First-principles data

formula; symmetry; case; experiment; theory; remark; result
Ba4Zn2As3P; Cm; -; -; HSE06; -; calculated band gap 1.23 eV
ordered Ga₀.₅In₀.₅AlO₃; P3̄m1; -; -; mBEEF; -; volume 10.2 Å³/atom
SO2; P1; -; SO2 (Aea2): volume = 18.45 Å³/atom (143 K, diffraction); r2SCAN+D3(BJ); doubtful: two programs disagree under rVV10; volume 17.9 Å³/atom
Sr2Sn4Sb3As; Cm; -; -; HSE06; -; energy of formation -0.49 eV/atom
β1-Cu3Al; Fm-3m; -0.75% uniaxial strain along [111]; -; EAM (force field); -; lowest optical phonon at the zone centre (negative if imaginary) 220.1 cm⁻¹
MgPt₂Sn; I4/mmm; -; -; LDA; -; elastic constant C44 80.38 GPa
Ca5VO6; C2/m; +2% uniaxial strain along [010], other dimensions held; -; PBEsol; not the ground state; "largest spin moment on one atom 2.258 μB; energy relative to the unstrained cell 3.535 meV/atom; uniaxial stress, positive in tension 4.378 GPa"
Li₅HF₄; R3̄m; under biaxial strain of +1% in the (0001) plane; -; r²SCAN; -; calculated smallest direct gap 6.446 eV
BiSbSTe₂; Cm; under uniaxial strain of +2% in the [010] direction, other dimensions fixed; -; PET-OMAD-S+D3(BJ) (machine-learned potential); without LO-TO splitting; top optical phonon 216 cm-1
AlB₄N₅; I4̄m2; under biaxial strain of -2.25% in the (001) plane; -; PBEsol; -; "lowest optical phonon at the zone centre (negative if imaginary) 234.3 cm⁻¹; mean electronic relative permittivity 4.788; long-wavelength refractive index (mean over directions) 2.188; birefringence (extraordinary less ordinary index) 0.042"
ordered Hg₀.₂₅Zn₀.₇₅Se₀.₇₅Te₀.₂₅; P3m1; -; -; PET-OMat-S (machine-learned potential); -; energy of formation -0.49 eV/atom
TaRhCo; P6₃/mmc; +3% (0001) biaxial strain, out-of-plane dimension fixed; -; r²SCAN; -; "mean distance to the nearest neighbour 2.558 Å; shortest distance from Rh to its first shell of neighbours 2.643 Å; longest distance from Rh to its first shell of neighbours 2.841 Å"
SrCa3Pb2Sn2O12; P1; -; -; r²SCAN; -; "density 6.576 g/cm³; mean distance to the nearest neighbour 2.137 Å; lattice constant a 5.642 Å; lattice constant b 5.825 Å; lattice constant c 8.080 Å; mean distance from Sr to its 8 nearest neighbours 2.643 Å"
BaYCuS₃; Cmcm; under +3.38% shear between [001] and [010]; -; MACE-MPA-0 (machine-learned potential); -; "energy relative to the unstrained cell 0.315 meV/atom; shear stress 0.151 GPa"
ordered CuS₀.₅Te₀.₅; P4̄m2; -; -; PBEsol; -; energy of formation -0.14 eV/atom
RhCu₂Al₃; P3̄m1; -; -; r²SCAN; -; resistivity times mean free path, ρλ (along c) 16.73 10⁻¹⁶ Ω m²